DFT results

Li2PbGeS4 [I-42m] by HSE06 → calculated VBM–CBM gap 3.05 eV [observed: band gap 2.41 eV (tetragonal)]
LiNbO3-type magnesium titanium trioxide [R3c, #161] by MVS → calculated VBM–CBM gap 3.94 eV [observed: MgTiO3 (geikielite, R-3): band gap 3.7 eV]
Cu3PSe4 (copper selenophosphate) [I-42m, #121] by PBE0 → calculated VBM–CBM gap 1.96 eV [observed: Cu3PSe4 (Pmn21): band gap 1.35 eV (optical band gap)]
ScRuRh2B [P4/mmm, #123] by HSE12+SOC → calculated VBM–CBM gap 0.00 eV